First-principles data

* HfZr2N3 (C2/m), +6.75% shear strain between [100] and [010]: AM05 DOS within ~0.4 eV of EF 0.307 states/eV per atom
* Hf1 N2 Zr1 (Cm, monoclinic): DFT (PBE) DOS within ~0.4 eV of EF 0.306 states/eV per atom, relative energy E_rel (reference: C2/m ordering) -2.079 meV atom⁻¹
* Mo2 Se3 Te5 Zr2 (P3m1, trigonal): DFT (PBE) DOS within ~0.4 eV of EF 0.438 states/eV per atom
* TaNbW2O8 (Cmm2), +2% biaxial strain in the (010) plane: r2SCAN meta-GGA (remark: doubtful: the cells may differ in a second way, such as a distortion that only some of them made, so their differences needn't come from the stated change) DOS within ~0.4 eV of EF 0.342 states/eV per atom, total energy per atom referenced to zero strain 29.84 meV atom⁻¹, mean biaxial stress (tension positive) 10.51 GPa
* Ba3 Bi10 Hf3 Mg2 (Amm2, orthorhombic): revPBE DOS within ~0.4 eV of EF 0.606 states/eV per atom
* NbO2 (Pbcn), on the lattice of TiO2: r2SCAN meta-GGA DOS within ~0.4 eV of EF 0.507 states/eV per atom
* VNb2N3 (C2/m): SCAN DOS within ~0.4 eV of EF 0.548 states/eV per atom
* Nb2MoReS8 (Pmm2), +1.6% uniaxial strain along [100]: DFT-LDA DOS within ~0.4 eV of EF 0.246 states/eV per atom
* Ag3 Au8 Cu1 (C222, orthorhombic): DFT (PBE) (remark: doubtful) DOS within ~0.4 eV of EF 0.280 states/eV per atom
* Mg2Cu (Fddd), +2% uniaxial strain along [010], other dimensions held: DFT-LDA DOS within ~0.4 eV of EF 0.319 states/eV per atom
* CrVO4-type PVO4 (Cmcm, orthorhombic), biaxially strained by -1.5% in the (001) plane: DFT (PBEsol) DOS within ~0.4 eV of EF 0.440 states/eV per atom, electron spin polarization in an energy window around EF 99.99 %, largest local magnetic moment (spin contribution) 1.870 Bohr magnetons, total energy per atom referenced to zero strain 3.653 meV atom⁻¹, mean biaxial stress (tension positive) -3.647 GPa; vs measured: unstrained PVO4 (Cmcm): ordered moment 0.8 μB (for V, 2 K, neutron powder diffraction)
* Mo2 Se8 Ta1 W1 (Pmm2, orthorhombic), biaxially strained by -2.4% in the (010) plane: optB88-vdW (remark: doubtful) DOS within ~0.4 eV of EF 0.297 states/eV per atom
* Bi6 In5 Tl1 (P-4m2, tetragonal): DFT (PBEsol) (remark: doubtful) DOS within ~0.4 eV of EF 0.328 states/eV per atom
* Co1 Fe7 Ni6 (P4/mmm, tetragonal): LDA (VWN) DOS within ~0.4 eV of EF 1.101 states/eV per atom, electron spin polarization in an energy window around EF -5.50 %, largest local magnetic moment (spin contribution) 2.437 Bohr magnetons
* Cu1 In1 O1 (Pma2, orthorhombic): rev-vdW-DF2 DOS within ~0.4 eV of EF 0.174 states/eV per atom
* Fe3Co4Ni2Si3 (P-3m1), +2% biaxial strain in the (0001) plane: RPBE DOS within ~0.4 eV of EF 0.801 states/eV per atom, electron spin polarization in an energy window around EF -49.10 %, largest local magnetic moment (spin contribution) 2.927 Bohr magnetons
* C2 Ge1 Si2 Sn1 (P3m1, trigonal): DFT (PBEsol) DOS within ~0.4 eV of EF 0.133 states/eV per atom
* PbSiGe2 (P-4m2), P222 order: DFT (PBE) (remark: doubtful) DOS within ~0.4 eV of EF 0.138 states/eV per atom
* C3 Ge3 Si4 Ta2 (P3m1, trigonal): DFT-LDA DOS within ~0.4 eV of EF 0.381 states/eV per atom
* Se8 Ta3 (R-3, rhombohedral): PW91 DOS within ~0.4 eV of EF 0.468 states/eV per atom
* MoAl5 (P6322), +2% uniaxial strain along [0001], other dimensions held: vdW-DF-C09 DOS within ~0.4 eV of EF 0.206 states/eV per atom
* AuCu9In2 (Cmmm), at 6 GPa: DFT (PBE) DOS within ~0.4 eV of EF 0.302 states/eV per atom
* Fe1 V1 (Cmmm, orthorhombic), at the lattice parameters of MoFe: PBE+rVV10L DOS within ~0.4 eV of EF 1.069 states/eV per atom, largest local magnetic moment (spin contribution) 1.939 Bohr magnetons; vs measured: unstrained Fe1 V1 (Pm-3m): ordered moment 0.9 μB (for Fe, ordered alloy, sublattice average, slight atomic disorder, neutron diffraction)
* Bi4 S1 Se1 (P-3m1, trigonal): rev-vdW-DF2 DOS within ~0.4 eV of EF 0.421 states/eV per atom
* C5 Sn6 (C2/m, monoclinic): DFT-LDA DOS within ~0.4 eV of EF 0.298 states/eV per atom
* Re3MoO12 (P4/mmm), on the lattice of W3MoO12: DFT (PBEsol) (remark: doubtful) DOS within ~0.4 eV of EF 0.211 states/eV per atom
* PdSe2 (Pa-3), -2.4% uniaxial strain along [110]: DFT (PBE) DOS within ~0.4 eV of EF 0.577 states/eV per atom
* Ga5BN4P2 (P3m1): r²SCAN+rVV10 DOS within ~0.4 eV of EF 0.041 states/eV per atom
* HfVSe4 (Pc): DFT-LDA DOS within ~0.4 eV of EF 0.479 states/eV per atom, electron spin polarization in an energy window around EF 61.42 %, largest local magnetic moment (spin contribution) 1.148 Bohr magnetons
* Al10 Co1 W1 (R-3, rhombohedral): DFT (PBE) (remark: doubtful) DOS within ~0.4 eV of EF 0.470 states/eV per atom
* cubic CuRh2O4, biaxially strained by +1% in the (001) plane: DFT (PBE) (remark: doubtful) DOS within ~0.4 eV of EF 0.654 states/eV per atom, electron spin polarization in an energy window around EF -19.44 %
* Pd2 Ru1 Si8 Ti1 (Cmmm, orthorhombic), under an applied pressure of 12 GPa: DFT (PBEsol) DOS within ~0.4 eV of EF 0.338 states/eV per atom